First-principles data

| Crystal | Symmetry | Case | Functional | Remark | Result | measured |
|---|---|---|---|---|---|---|
| CdNa2GeO4 | I-4, no. 82 | - | GGA-PBEsol | - | elastic constant C13 62.51 GPa; elastic constant C33 68.60 GPa; elastic constant C44 39.74 GPa; VRH Poisson's ratio 0.357; speed of sound (longitudinal, polycrystalline) 4.784 km/s; S-wave velocity of the polycrystalline material 2.258 km/s | - |
| Pt5MnSb | P4/mmm, no. 123 | - | LDA | - | elastic constant C13 178.9 GPa; elastic constant C33 298.9 GPa; elastic constant C44 87.10 GPa; highest spin moment of any atom 3.719 μ_B; magnetocrystalline anisotropy energy (positive for an easy axis) -0.092 meV per atom; magneto-crystalline anisotropy energy (MAE) per volume (positive values favour an easy axis) -0.917 MJ/m³ | - |
| VHf4S8Te2 | P3m1, no. 156 | - | rVV10 | - | elastic constant C13 11.61 GPa; elastic constant C33 42.67 GPa; elastic constant C44 9.60 GPa; highest spin moment of any atom 1.285 μ_B; VRH Poisson's ratio 0.253 | - |
| ZrCdAl2 | P4/mmm | - | GGA-PBEsol | - | elastic constant C13 58.44 GPa; elastic constant C33 188.6 GPa; elastic constant C44 68.76 GPa; VRH Poisson's ratio 0.229; speed of sound (longitudinal, polycrystalline) 5.765 km/s; S-wave velocity of the polycrystalline material 3.417 km/s | - |
| Mg4Rb2Cs2Sb3As | I4mm, no. 107 | - | HSE | - | elastic constant C13 10.77 GPa; elastic constant C33 21.81 GPa; elastic constant C44 8.70 GPa; VRH Poisson's ratio 0.222; speed of sound (longitudinal, polycrystalline) 3.033 km/s; S-wave velocity of the polycrystalline material 1.812 km/s | - |
| Ta2Ge | I4/mmm, no. 139 | - | GGA-PBEsol | - | elastic constant C13 123.4 GPa; elastic constant C33 395.4 GPa; elastic constant C44 84.89 GPa; VRH Poisson's ratio 0.291; speed of sound (longitudinal, polycrystalline) 4.770 km/s; S-wave velocity of the polycrystalline material 2.589 km/s | - |
| hcp Ni | P63/mmc, no. 194 | - | GGA-PBEsol | - | elastic constant C13 143.5 GPa; elastic constant C33 391.1 GPa; elastic constant C44 65.07 GPa; highest spin moment of any atom 0.599 μ_B; VRH Poisson's ratio 0.327; speed of sound (longitudinal, polycrystalline) 6.067 km/s | Ni (Fm-3m): ordered moment 0.6 μB (for Ni, reduced to saturation at 0 K), longitudinal speed of sound 5600 m/s (298 K); Ni (fcc, Fm-3m): Poisson's ratio 0.312 |
| TiBaP2 | R-3m, no. 166 | - | GGA-PBEsol | - | elastic constant C13 60.04 GPa; elastic constant C33 150.1 GPa; elastic constant C44 59.91 GPa; VRH Poisson's ratio 0.277; speed of sound (longitudinal, polycrystalline) 5.237 km/s; S-wave velocity of the polycrystalline material 2.907 km/s | - |
| AlB2-type WB2 | P6/mmm, no. 191 | - | GGA-PBEsol | - | elastic constant C13 270.8 GPa; elastic constant C33 419.1 GPa; elastic constant C44 151.0 GPa; VRH Poisson's ratio 0.294; speed of sound (longitudinal, polycrystalline) 6.521 km/s; S-wave velocity of the polycrystalline material 3.523 km/s | - |
| LuV2 | P6/mmm | - | GGA-PBEsol | - | elastic constant C13 86.24 GPa; elastic constant C33 144.5 GPa; elastic constant C44 31.55 GPa; VRH Poisson's ratio 0.354; speed of sound (longitudinal, polycrystalline) 4.280 km/s; S-wave velocity of the polycrystalline material 2.037 km/s | - |
| HfN | P63/mmc, no. 194 | optimized from the NiAs prototype | GGA-PBEsol | - | elastic constant C13 158.8 GPa; elastic constant C33 564.0 GPa; elastic constant C44 106.1 GPa; ΔE relative to P63/mmc 346.1 meV per atom; VRH Poisson's ratio 0.272; speed of sound (longitudinal, polycrystalline) 5.795 km/s | HfN (cubic, Fm-3m): Poisson's ratio 0.25 |
| HfNi7 | P-6m2 | - | GGA-PBEsol | - | elastic constant C13 143.6 GPa; elastic constant C33 358.2 GPa; elastic constant C44 63.74 GPa; highest spin moment of any atom 0.329 μ_B; VRH Poisson's ratio 0.345; speed of sound (longitudinal, polycrystalline) 5.343 km/s | - |
| PtWHf2 | P4/mmm, no. 123 | - | HSE | - | elastic constant C13 125.1 GPa; elastic constant C33 299.9 GPa; elastic constant C44 71.74 GPa; VRH Poisson's ratio 0.331; speed of sound (longitudinal, polycrystalline) 4.116 km/s; S-wave velocity of the polycrystalline material 2.068 km/s | - |
| Al3Pd2U | P6/mmm, no. 191 | - | PBEsol+D3(BJ)-ATM | not the ground state | elastic constant C13 90.21 GPa; elastic constant C33 286.3 GPa; elastic constant C44 84.71 GPa; highest spin moment of any atom 1.891 μ_B; VRH Poisson's ratio 0.271; speed of sound (longitudinal, polycrystalline) 5.292 km/s | ordered moment 0.85 μB (hexagonal, for U) |
| AuPdTi | I4mm, no. 107 | - | SOGGA | - | elastic constant C13 143.6 GPa; elastic constant C33 320.5 GPa; elastic constant C44 85.49 GPa; VRH Poisson's ratio 0.371 | - |
| ScLuCs2Se4 | R-3m, no. 166 | - | GGA-PBEsol | - | elastic constant C13 24.48 GPa; elastic constant C33 87.26 GPa; elastic constant C44 26.69 GPa; VRH Poisson's ratio 0.246; speed of sound (longitudinal, polycrystalline) 3.610 km/s; S-wave velocity of the polycrystalline material 2.096 km/s | - |
| AlTaCo2 | P4/mmm, no. 123 | - | r²SCAN | - | elastic constant C13 154.9 GPa; elastic constant C33 345.5 GPa; elastic constant C44 124.7 GPa; VRH Poisson's ratio 0.295; speed of sound (longitudinal, polycrystalline) 5.760 km/s; S-wave velocity of the polycrystalline material 3.108 km/s | - |
| GaAgGeSe4 | I-4, no. 82 | - | GGA-PBEsol | - | elastic constant C13 30.96 GPa; elastic constant C33 56.20 GPa; elastic constant C44 28.26 GPa; VRH Poisson's ratio 0.268; speed of sound (longitudinal, polycrystalline) 3.380 km/s; S-wave velocity of the polycrystalline material 1.902 km/s | - |
| In5RuU | P4/mmm, no. 123 | - | GGA-PBEsol | not the ground state | elastic constant C13 71.71 GPa; elastic constant C33 138.6 GPa; elastic constant C44 62.45 GPa; highest spin moment of any atom 2.078 μ_B; VRH Poisson's ratio 0.273; speed of sound (longitudinal, polycrystalline) 4.034 km/s | - |
| PdK2 | P6/mmm, no. 191 | - | r²SCAN | - | elastic constant C13 9.11 GPa; elastic constant C33 22.60 GPa; elastic constant C44 3.20 GPa; VRH Poisson's ratio 0.425 | - |
| alpha-MoB2 | P6/mmm, no. 191 | - | GGA-PBEsol | - | elastic constant C13 246.4 GPa; elastic constant C33 410.9 GPa; elastic constant C44 156.2 GPa; VRH Poisson's ratio 0.278; speed of sound (longitudinal, polycrystalline) 8.492 km/s; S-wave velocity of the polycrystalline material 4.709 km/s | - |
| Pt4Zr3As4 | I-42m, no. 121 | - | r²SCAN | - | elastic constant C13 103.4 GPa; elastic constant C33 166.7 GPa; elastic constant C44 52.60 GPa; VRH Poisson's ratio 0.344; speed of sound (longitudinal, polycrystalline) 4.313 km/s; S-wave velocity of the polycrystalline material 2.104 km/s | - |
| V3Al | P4/mmm | - | N12 | - | elastic constant C13 122.2 GPa; elastic constant C33 274.1 GPa; elastic constant C44 28.81 GPa; VRH Poisson's ratio 0.355; speed of sound (longitudinal, polycrystalline) 6.737 km/s; S-wave velocity of the polycrystalline material 3.196 km/s | - |
| MgNi2Al | P4/mmm | - | r²SCAN | - | elastic constant C13 111.6 GPa; elastic constant C33 135.6 GPa; elastic constant C44 103.0 GPa; VRH Poisson's ratio 0.304; speed of sound (longitudinal, polycrystalline) 6.006 km/s; S-wave velocity of the polycrystalline material 3.186 km/s | - |